Computed values

GGA-PBEsol predicts that the (11-20) face of wurtzite InP (P6_3mc) (8.3 Å film) has an electron affinity of 3.88 eV. As measured, InP (F-43m) has an electron affinity of 4.4 eV (approximate value).
PBE0@PBE gives a slab cut parallel to the (110) plane of AlAs (about 8 Å thick) an electron affinity of 3.76 eV.
GGA-PBE gives the (010) face of orthorhombic In2GaP2As (Imm2) (12.3 Å film) an electron affinity of 4.01 eV.
r2SCAN meta-GGA gives the (100) face of B-type Y2O3 (18.2 Å film) an electron affinity of 1.25 eV. In the lab, Y2O3 (Ia-3) shows an electron affinity of 1.84 eV.
GGA-PBE gives the (010) face of monoclinic ordered Hf0.5Zr0.5O2 (Pc) (10.5 Å film) (remark: doubtful: the cells may differ in a second way, such as a distortion that only some of them made, so their differences needn't come from the stated change) an electron affinity of 3.35 eV.
GGA-PBEsol gives the (11-20) face of trigonal ordered Cd0.5Hg0.5Se (P3m1) (8.7 Å film) an electron affinity of 4.53 eV.
PBEsol+D3(BJ) predicts that a 2D sheet of rhombohedral GaS (R-3m) (1 layer) has an electron affinity of 3.93 eV.
HSE06@PBE predicts that the (110) face of 3C-SiC (F-43m) (9.2 Å film, hydrogen-capped) has an electron affinity of 2.69 eV.
revPBE predicts that a 2D sheet of orthorhombic GeS (2 layers) has an electron affinity of 3.32 eV. As measured, GeS (Pnma) has an electron affinity of 4.11 eV (photoemission ionisation energy minus band gap).
SCAN gives a sheet of I-Cu2WS4 (I-42m) (2 layers) an electron affinity of 4.24 eV.
GGA-PBE predicts that the (110) face of antifluorite Li2S (4.0 Å film) has an electron affinity of 1.79 eV.
HSE06 hybrid DFT gives a sheet of Sb2Te3 (R-3m) (1 layer) an electron affinity of 4.07 eV.
GGA-PBEsol gives the (11-20) face of trigonal Al3PAs2 (P3m1) (7.9 Å film) an electron affinity of 4.40 eV.
GGA-PBE predicts that the (100) face of tetragonal ordered ZnSe0.8Te0.2 (I-4m2) (4.1 Å film) has an electron affinity of 3.43 eV.
PBE0@PBE gives a 2D sheet of In2GaS3 (remark: doubtful) an electron affinity of 3.89 eV.
GGA-PBE gives the (100) surface of Ge5Si (Imm2) (4.0 Å film, hydrogen-capped) an electron affinity of 3.11 eV.
GGA-PBE predicts that the (100) face of monoclinic Pb2Be2MgS5 (C2/m) (6.4 Å film) has an electron affinity of 4.59 eV.
PBEsol+D3 gives the (010) face of sinoite (Si2N2O) (11.1 Å film) an electron affinity of 3.56 eV.
revPBE gives the (11-20) face of trigonal YLuO3 (P3m1) (3.6 Å film) an electron affinity of 1.09 eV.
GGA-PBEsol gives the (110) face of chalcopyrite CuGaSe2 (5.9 Å film) an electron affinity of 4.74 eV. When CuGaSe2 (I-42d) is measured, the electron affinity is 4 eV.
HSE03 predicts that the (111) face of cubic diamond (C) (6.2 Å film, hydrogen-capped) has an electron affinity of 0.76 eV.
GGA-PBE gives the (100) face of t-ZrO2 (10.8 Å film) (remark: doubtful: the cells may differ in a second way, such as a distortion that only some of them made, so their differences needn't come from the stated change) an electron affinity of 2.45 eV. Measurements on ZrO2 (phase not stated) find an electron affinity of 2.07 eV.
HSE06 hybrid DFT gives the (11-20) face of trigonal MgGeN2 (P3m1) (8.0 Å film) an electron affinity of 3.74 eV.
HSE06@PBE gives the (110) surface of thortveitite-type Mg2As2O7 (C2/m) (5.2 Å film) an electron affinity of 4.05 eV.